Simulation summary

Task: estimate the r2SCAN result for MgPt2Bi2 (space group I4/mmm, No. 139).
Answer: volume 21.5 Å³ per atom

Task: estimate the r2SCAN+rVV10 result for ordered Ba2SbI0.5Br0.5 (space group R-3m, No. 166).
Answer: volume 43.3 Å³ per atom

Task: estimate the r2SCAN+U result for Na3FeO4 (sodium ferrate(V)) (space group Pmn2_1, No. 31).
Answer: volume 14.3 Å³ per atom

Task: estimate the r2SCAN result for Ta2WB2 (space group P4/mbm, No. 127).
Answer: volume 12.2 Å³ per atom

Task: estimate the PBE result for CsTiF5 (space group Fmm2, No. 42).
Answer: volume 36.0 Å³ per atom

Task: estimate the r2SCAN+rVV10 result for Pb3O4 (trilead tetraoxide) (space group C2/m, No. 12).
Answer: volume 16.9 Å³ per atom
In the lab, Pb3O4 (Pbam) shows a volume of 18.17 Å³/atom (140 K, diffraction).

Task: estimate the HSE06 result for RbTl3InF7 (space group P1, No. 1).
Answer: volume 21.1 Å³ per atom

Q: What does r2SCAN give for KIrCl2F4 (space group C2/c, No. 15)?
A: The volume is 19.6 Å³ per atom.

Task: estimate the r2SCAN result for LiSnTe2 (space group I4_1/amd, No. 141).
Answer: volume 27.8 Å³ per atom

Q: What does r2SCAN give for BaTiO3 (barium metatitanate) (space group C222_1, No. 20)?
A: The volume is 13.3 Å³ per atom.
Measurements on BaTiO3 (R3m) find a volume of 12.84 Å³/atom (diffraction).

Q: What does r2SCAN+rVV10 give for Li2CuTaSe4 (space group P-42m, No. 111)?
A: The volume is 26.6 Å³ per atom.

Q: What does r2SCAN give for LiSrAsO4 (space group I-4, No. 82)?
A: The volume is 13.6 Å³ per atom.

Q: What does PBE give for Nb2SiB (space group R-3m, No. 166)?
A: The volume is 14.6 Å³ per atom.

Q: What does r2SCAN give for BaPaTaO6 (space group F-43m)?
A: The volume is 16.1 Å³ per atom.

Q: What does r2SCAN give for Cu2Pd4ThO8 (space group I4/mmm, No. 139)?
A: The volume is 14.8 Å³ per atom.

Task: estimate the r2SCAN+U result for Ba2CeNbO6 (barium cerium niobate) (space group C2/m, No. 12).
Answer: volume 16.0 Å³ per atom

Task: estimate the r2SCAN+rVV10 result for Bi(OH)F2 (space group P2_12_12_1, No. 19).
Answer: volume 11.8 Å³ per atom

Task: estimate the r2SCAN result for RbPb3O6 (space group C2/m, No. 12).
Answer: volume 20.9 Å³ per atom

Q: What does r2SCAN give for TiNi4Si (space group Cmmm, No. 65)?
A: The volume is 11.9 Å³ per atom.

Task: estimate the r2SCAN result for Ba3Be2Si2O9 (space group C2).
Answer: volume 14.5 Å³ per atom

Q: What does r2SCAN+rVV10 give for Hg3TeS2 (space group C2, No. 5)?
A: The volume is 26.4 Å³ per atom.

Q: What does HSE06 give for Ag2CdO2 (space group P4_12_12, No. 92)?
A: The volume is 16.7 Å³ per atom.

Q: What does PBE give for elpasolite Cs2KBiF6?
A: The volume is 23.3 Å³ per atom.
As measured, Cs2KBiF6 (Fm-3m) has a volume of 21.83 Å³/atom (diffraction).

Q: What does r2SCAN+rVV10 give for KMnSbF6 (space group C2/m, No. 12)?
A: The volume is 17.8 Å³ per atom.